Calculated properties

We ran HSE06 on hexagonal MnFeP (P-62m) and found that its near-Fermi-level density of states (DOS, window half-width ≈ 0.4 eV) is 0.236 states/eV per atom, its degree of spin polarisation around E_F is 40.59 % and its maximum site-projected spin moment is 3.595 Bohr magnetons. Experimentally, MnFeP (Pnma) has an ordered moment of 2.6 μB (for Mn). We ran LDA on Cu_Ni (site 4 of 4) in TiMoNi4Si9 (Cm) (substituted fraction x = 1/12) and found that its near-Fermi-level density of states (DOS, window half-width ≈ 0.4 eV) is 0.433 states/eV per atom. We ran r²SCAN on a two-dimensional crystal of V2CdCl6 (C2/m) (layer count 1) (remark: not the ground state) and found that its VBM depth below vacuum is 5.4 eV. When the Mn2RuSn(110) surface (F-43m) (thickness t = 4.3 Å) is calculated with LDA (remark: doubtful: it includes the strain energy of another functional's geometry), the surface energy is 2.2 J/m². We ran PBEsol on VGeO4 (I4_1md) and found that its mean atomic volume is 10 Å³/atom. We ran HSE06 on the BaIn3Bi2(110) surface (C2/m) (thickness t = 15.9 Å) and found that its computed electronic band gap is 0.0 eV. We ran PBEsol on the (100) surface of BaNi2SnSb (P4/nmm) (4.5 Å film) and found that its surface energy is 0.8 J/m². We ran PBEsol on CaHgO2 (R-3m) and found that its mean atomic volume is 17 Å³/atom. We ran LDA on a neutral Sb-on-Sn antisite in Sr2SnSb2 (P4/mbm) (30-atom cell) and found that its near-Fermi-level density of states (DOS, window half-width ≈ 0.4 eV) is 0.530 states/eV per atom. When Nb substituting for Ni in Ti2Ni (Fd-3m) (1 in 8) is calculated with r²SCAN, the lattice parameter a is 11.37 Å, the mean dopant–neighbour distance over the 12 closest atoms is 2.759 Å and the atomic volume change ΔΩ/Ω_0 is 3.236 %. We ran HSE06 on a (100) surface slab of PdAgF4 (~11 Å thick ({110} of the parent tetragonal lattice), outermost F replaced by Br) and found that its computed electronic band gap is 0.0 eV. We ran HSE06 on the RuPdP(110) surface (F-43m) (thickness t = 5.9 Å) and found that its near-Fermi-level density of states (DOS, window half-width ≈ 0.2 eV) is 0.323 states/eV per atom.